DFT results

[HSEsol] cesium barium antimonide (CsBaSb) [P6₃/mmc]: elastic constant C33 = 40.25 GPa, elastic constant C44 = 19.52 GPa, highest zone-centre vibration of the computed cell = 98.99 cm⁻¹, Poisson's ratio (Hill average) = 0.215, longitudinal speed of sound in a polycrystal = 2.962 km/s, transverse speed of sound in a polycrystal = 1.785 km/s
[rev-vdW-DF2] sudovikovite (platinum diselenide): elastic constant C33 = 45.02 GPa, elastic constant C44 = 35.85 GPa, Poisson's ratio (Hill average) = 0.242; vs experiment: PtSe2 (layered, P-3m1): C33 = 31.8 GPa (film, low-frequency Raman and coherent phonon spectroscopy)